When Lu2CdS4 (Fd-3m) is calculated with HSE06 hybrid DFT, the calculated E$_{g}$ is 2.13 eV. Experimentally, it has a band gap of 2.5 eV (powder, 300 K, optical).
When CaBaPBr (R3m) is calculated with evGW0, the calculated E$_{g}$ is 2.85 eV.
We ran HSE06 hybrid DFT on KSe (dipotassium diselenide) (P$\bar{6}$2m) and found that its calculated E$_{g}$ is 1.71 eV.
We ran vdW-DF-cx on HgSrTeS (Cmc2$_{1}$) and found that its calculated E$_{g}$ is 0.71 eV.
When CsBr$_{3}$F (P4/mmm) is calculated with optB86b-vdW, the calculated E$_{g}$ is 0.00 eV.
We ran HSE06 hybrid DFT on rutile-type silicon dioxide and found that its calculated E$_{g}$ is 7.77 eV. Measurements on it find an optical gap of 8.75 eV (single crystal, 290 K, optical absorption threshold).
When HfK$_{2}$S$_{2}$F$_{2}$ (C2/m) (start: r²SCAN) is calculated with GW (G0W0@r2SCAN), the calculated E$_{g}$ is 3.89 eV.
We ran r2SCAN meta-GGA on CaLiN (Pnma) and found that its calculated E$_{g}$ is 1.91 eV.